Calculated properties

compound & space group & theory & volume [Å³ per atom] & measured \\
\hline
rhombohedral SnCa$_{3}$Te$_{4}$ & R-3m, rhombohedral & r²SCAN & 32.7 & - \\
Nd2SiP & Cmcm & r2SCAN+rVV10 & 25.1 & - \\
rhombohedral Zr$_{4}$GaSe$_{8}$ & R-3m, rhombohedral & r2SCAN+rVV10 & 25.6 & - \\
wittichenite Cu$_{3}$BiS$_{3}$ & - & r²SCAN & 19.2 & volume = 19.26 Å³/atom (diffraction) \\
Ba3TaAs3O & Pnma & r2SCAN+rVV10 & 31.6 & - \\
hexagonal AlMgY & P-62m, hexagonal & r²SCAN & 23.7 & - \\
4H-SnSe2 & P63mc & HSE06+D3 & 24.6 & SnSe2 (P-3m1): volume = 25.74 Å³/atom (diffraction) \\
Ti5Sn3 & P63/mcm & r²SCAN & 19.0 & volume = 19.13 Å³/atom (diffraction) \\
Sc3IrAl3Ge2 & P-62m & r²SCAN & 17.4 & - \\
hexagonal gadolinium hydroxide & - & r²SCAN & 9.0 & volume = 9.00 Å³/atom (diffraction) \\
trigonal AlCoFe & P3m1, trigonal & r²SCAN & 11.6 & - \\
TiGeO4 & Cmmm & HSE & 9.8 & - \\
cubic NbBaS$_{3}$ & Pm-3m, cubic & r²SCAN & 23.2 & - \\
orthorhombic Al$_{4}$ZnBa$_{3}$ & Pmmn, orthorhombic & r²SCAN & 31.5 & - \\
ScZr4Te8 & C2/m & r²SCAN & 29.9 & - \\
cubic perovskite BaMoO3 & Pm-3m & r²SCAN & 13.3 & - \\
SrCa3Ti4O12 & Pm & HSE & 11.3 & - \\
Hg3BeTe4 & P-43m & r²SCAN & 31.9 & - \\
monoclinic Mn$_{4}$PbO$_{8}$ & C2/m, monoclinic & r2SCAN+U & 11.2 & - \\
tetragonal AlMg$_{2}$AgTe$_{4}$ & I-4, tetragonal & r²SCAN & 32.3 & - \\
orthorhombic InCd$_{3}$Au$_{2}$ & Pmc2$_{1}$, orthorhombic & r²SCAN & 21.1 & - \\
tetragonal WTi$_{2}$B$_{2}$ & P4/mbm, tetragonal & r²SCAN & 11.5 & - \\
HfZrN & Pmn21 & r²SCAN & 15.7 & - \\
Al2BP3O12 & P63/m & r2SCANh & 10.7 & - \\
hexagonal Sc$_{7}$P$_{3}$ & P6$_{3}$mc, hexagonal & r2SCAN+rVV10 & 19.6 & - \\
cubic Ba$_{4}$O$_{3}$ & Pm-3m, cubic & optB86b-vdW & 24.3 & - \\
Co20Al3B6 & Fm-3m & r²SCAN & 9.7 & - \\
B2 PdBe & Pm-3m & r²SCAN & 11.1 & volume = 11.13 Å³/atom (diffraction) \\
dolomite-type SrSnB$_{2}$O$_{6}$ & - & HSE & 11.9 & volume = 11.82 Å³/atom (diffraction) \\
Ruddlesden-Popper Ba2SnO4 & I4/mmm & r2SCAN+rVV10 & 16.2 & volume = 16.17 Å³/atom (diffraction) \\
monoclinic Mn$_{2}$Y$_{2}$Si$_{2}$C & C2/m, monoclinic & r²SCAN & 16.5 & - \\
Re3Ni4 & I4/mmm & r²SCAN & 12.3 & - \\